Computed values

When Ge$_3$Sn [#164] (biaxially strained by +1.6% in the (0001) plane) is calculated with PBE0 (remark: doubtful: the step to a band edge, which was taken from another method's bands, may not hold here), the calculated VBM–CBM gap is 0.49 eV.

We ran RPBE on zinc-blende AlAs [F-43m] (-1.5% uniaxial strain along [111]) and found that its direction-averaged hole mass m$_h$ (harmonic mean) is 0.247 m_0.

We ran r²SCAN on Zn$_2$HfSnO$_6$ [#14] (remark: doubtful: it includes the strain energy of another functional's geometry) and found that its E$_{form}$ is -2.34 eV atom⁻¹.

When TaNbAsP [#44] is calculated with GGA-PBE, the lattice constant a is 3.390 Å, the unit cell dimension b is 3.416 Å, the c-axis length is 11.61 Å, the volumetric mass density is 9.376 g cm⁻³ and the mean NN distance is 2.564 Å.

When MoWN$_2$ [#123] (lattice fixed to that of ZrWN$_2$) is calculated with GGA-PBEsol, the near-Fermi-level density of states (DOS, window half-width ≈ 0.2 eV) is 0.767 states/eV per atom and the Fermi velocity averaged over the Fermi surface is 5.072 10⁵ m/s.

When strontium hafnate (SrHfO$_3$) [#63] (uniaxially strained by +1% along [100]) is calculated with GGA-PBE, the lattice constant a is 8.260 Å, the unit cell dimension b is 8.249 Å, the c-axis length is 8.212 Å, the volumetric mass density is 7.457 g cm⁻³, the mean NN distance is 2.198 Å and the minimum first-shell distance around O is 2.081 Å. Experiment gives unstrained SrHfO3 (orthorhombic perovskite, Pnma) a density of 7.6 g/cm³.

We ran LDA on a two-dimensional crystal of IrMoO$_4$ and found that its calculated VBM–CBM gap is 0.00 eV.

We ran r²SCAN on ZrTi3O8 [P-4m2] and found that its lattice constant a is 3.843 Å, its c-axis length is 9.893 Å, its volumetric mass density is 4.124 g cm⁻³ and its mean NN distance is 1.970 Å.

When Ba$_2$CoO$_3$ [#15] is calculated with r²SCAN, the largest local magnetic moment (spin contribution) is 2.480 μ_B.

When GeSiO$_4$ [#18] (P = 4 GPa) is calculated with GGA-PBE, the mean atomic volume is 8.6 Å^3/atom.

When SbNbAs2Br2 [P-6m2] is calculated with PBE+D3(BJ), the mean atomic volume is 26.1 Å^3/atom.

We ran GGA-PBEsol on cadmium selenite (CdSeO$_3$) [#62] and found that its lattice constant a is 6.269 Å, its unit cell dimension b is 8.060 Å, its c-axis length is 5.313 Å, its volumetric mass density is 5.923 g cm⁻³, its mean NN distance is 1.840 Å and its minimum first-shell distance around Se is 1.726 Å. As measured, it has a = 6.277, b = 8.085, c = 5.294 Å (298 K, diffraction, on the paper's own axes).

We ran RPBE on BiF4K [Cmmm, No. 65] (remark: doubtful) and found that its electron effective mass m* is 1.17 m_0.

We ran GGA-PBEsol on NiCu [P-6m2] and found that its Fermi velocity averaged over the Fermi surface is 3.553 10⁵ m/s and its relative energy E$_{rel}$ (reference: P4/mmm structure) is -21.83 meV/atom.

We ran GGA-PBEsol on ZrNb$_2$MoN$_4$ [#156] and found that its E$_{form}$ is -1.12 eV atom⁻¹.

When W$_4$S$_5$Se$_3$ [#8] (Cm ordering, 25% unlike pairs) is calculated with PBE+D3(BJ), the mean atomic volume is 18.3 Å^3/atom.